DFT results

When a neutral vacancy on the O sublattice (V_{O}) (2-fold site) in KNaO₆Ta₂ in Amm2, #38 (40-atom cell) is calculated with r2SCAN+D3(BJ)-ATM (remark: doubtful: the moment doesn't fit the electron count, so bands are partly filled on this k-mesh), the net spin magnetisation per cell is 1.446 μ_B and the max. atomic spin moment m_s is 0.070 μ_B.
We ran BEEF-vdW on a (101̄0)-oriented surface of AuMg₄PdPt₂ in R3̄m, #166 (6.5 Å film) and found that its theoretical bandgap is 0.00 eV.
When a neutral C interstitial defect (Cᵢ) in GaSiSr in I4₁md, #109 (30-atom cell) is calculated with HSE06, the average DOS within approximately ±0.4 eV of the Fermi level is 0.307 states/eV per atom.
When a (101̄0)-oriented surface of BiKS₂ in P3̄m1, #164 (10.5 Å film) is calculated with PET-OMAD-S (machine-learned potential), the surface energy γ is 0.33 J m-2.
We ran PET-OMAD-S (machine-learned potential) on a (110)-oriented surface of Ag₂Al₂Y in P4/nmm, #129 (4.2 Å film) and found that its surface energy γ is 1.27 J m-2.
We ran r2SCAN on AgNa₃Ra₂S₈Si₂ in P2, #3 and found that its average electron effective mass is 0.32 m_e.
When a neutral S vacancy (site 3 of 5) in Cd6HgS5Se2 in R3m (42-atom cell, from the pure elements) is calculated with PBEsol, the energy of formation is 2.79 eV.
We ran optB88-vdW on a (001)-oriented surface of S₃SnSr₂ in C2/c, #15 (7.9 Å film) and found that its ionization potential (IP) is 3.97 eV.
We ran PBEsol on a (100)-oriented surface of RhW in Pmma, #51 (6.6 Å film) and found that its surface energy γ is 2.93 J m-2.
We ran rev-vdW-DF2 on a sheet of ZrSe2 in P-6m2 (2 layers) (remark: doubtful: the result may have an error that comes from the set-up or the analysis) and found that its ionization potential (IP) is 5.65 eV. Experimentally, ZrSe2 (P-3m1) has an ionisation energy of 6.12 eV (single crystal, (001) face, photoemission).
We ran LAK on Ba₄Mg₃Si₄Sr in Pm, #6 (remark: doubtful: it includes the strain energy of another functional's geometry) and found that its energy of mixing ΔE_mix (reference states: BaSrSi and BaMgSi, both in space group Pnma) is 24.31 meV/atom.
We ran PET-OMat-S (machine-learned potential) on S on the Te site (S_{Te}) in Cd₃MgTe₄ in P4̄3m, #215 (1 in 16) and found that its substitution energy is -0.35 eV.
We ran LDA on the (100) surface of ScZn2Ga2 in I4/mmm (7.8 Å film) and found that its vacuum work function is 4.42 eV.
We ran r2SCAN on HfNb6MoN8 in Pmm2 and found that its a is 2.973 Å, its unit-cell parameter b is 5.582 Å and its length of lattice vector c is 10.30 Å.
When a neutral Au vacancy (site 4 of 4) in Ba2Au5Ge3 in P-4m2 (30-atom cell) is calculated with r2SCAN, the mean outward NN displacement Δr around the defect is -0.251 Å and the largest host-atom relaxation distance is 0.356 Å.
We ran optB88-vdW on a 2D form of HfS₂Te₂Zr in C2/m, #12 (3 layers) and found that its vacuum work function is 5.10 eV.